monoclinic GaInO3, +1.6% biaxial strain in the (001) plane by DFT (PBEsol) => volume per atom 12.6 Å³ per atom [measured: unstrained GaInO3 (P63/mmc): volume 11.42 Å³/atom (diffraction)]
rutile TiO2 in P42/mnm, +1% uniaxial strain along [100] by Buckingham (force field) => volume per atom 10.1 Å³ per atom [measured: unstrained TiO2 (P42/mnm): volume 10.40 Å³/atom (diffraction)]
Ni2Co3 in C2/m by MACE-MPA-0 (machine-learned potential) => volume per atom 11.0 Å³ per atom
ReMoS2Se2 in Pm by PBE+D3(BJ) => volume per atom 18.5 Å³ per atom
beta-SnSe in Cmcm, +0.75% biaxial strain in the (010) plane by rev-vdW-DF2 => volume per atom 27.2 Å³ per atom [measured: unstrained SnSe (Fm-3m): volume 27.27 Å³/atom (diffraction)]
trisodium antimonide in Pmm2, at 2 GPa by LAK => volume per atom 26.0 Å³ per atom [measured: Na3Sb (P63/mmc) at ambient pressure: volume 29.48 Å³/atom (diffraction)]
PbAl2TiO6 in I-42m by DFT (PBEsol) => volume per atom 10.0 Å³ per atom
SnHfO4 in Imma by MACE-MPA-0 (machine-learned potential) => volume per atom 15.8 Å³ per atom
Zr3Hf2C5 in R-3m, -1% uniaxial strain along [1-100] by PET-OMAD-S (machine-learned potential) => volume per atom 12.5 Å³ per atom
HfTiBa2O6 in Fm-3m by DFT (PBEsol) => volume per atom 13.4 Å³ per atom
La2CoNiSe6 in R-3 by SevenNet-l3i5 (machine-learned potential) => volume per atom 21.5 Å³ per atom
B1 hafnium(III) nitride by r2SCAN+rVV10 => volume per atom 11.4 Å³ per atom [measured: volume 11.53 Å³/atom (diffraction)]
MnCu2Al Heusler alloy in Fm-3m by DFT (LDA) => volume per atom 12.0 Å³ per atom [measured: volume 13.17 Å³/atom (diffraction)]
InGaN2 in P3m1, +0.5% biaxial strain in the (10-10) plane by DFT (PBE) => volume per atom 14.0 Å³ per atom
Cd3Au in Pm-3m, -0.8% biaxial strain in the (001) plane by DFT (PBEsol) => volume per atom 19.1 Å³ per atom [measured: unstrained Cd3Au (P63cm): volume 20.38 Å³/atom (diffraction)]
Al3TiLa2O9 in Cmmm, at 3 GPa by DFT (PBEsol) => volume per atom 10.1 Å³ per atom
Ge2SbAlTe5 in P3m1 by rVV10 => volume per atom 29.8 Å³ per atom
C16 NiZr2, -4.5% uniaxial strain along [100] by PET-MAD-S 1.6 (machine-learned potential) => volume per atom 18.4 Å³ per atom [measured: unstrained NiZr2 (I4/mcm): volume 18.32 Å³/atom (diffraction)]
GaIn2P3 in Imm2, -0.8% uniaxial strain along [010] by DFT (PBEsol) => volume per atom 23.4 Å³ per atom
PdPtTe2 in Pmmm by PET-OMat-S (machine-learned potential) => volume per atom 27.4 Å³ per atom
BaCsI3 in Pnma, -2.25% uniaxial strain along [001] by MACE-MPA-0+D3(BJ) (machine-learned potential) => volume per atom 47.8 Å³ per atom
ScBN2 in P-6m2 by DFT (LDA) => volume per atom 12.9 Å³ per atom
Sn3Si3C4Ge2 in Cm by DFT (PBEsol) => volume per atom 16.1 Å³ per atom
β-trigermanium tetranitride in P63/m by DFT (PBE) => volume per atom 12.6 Å³ per atom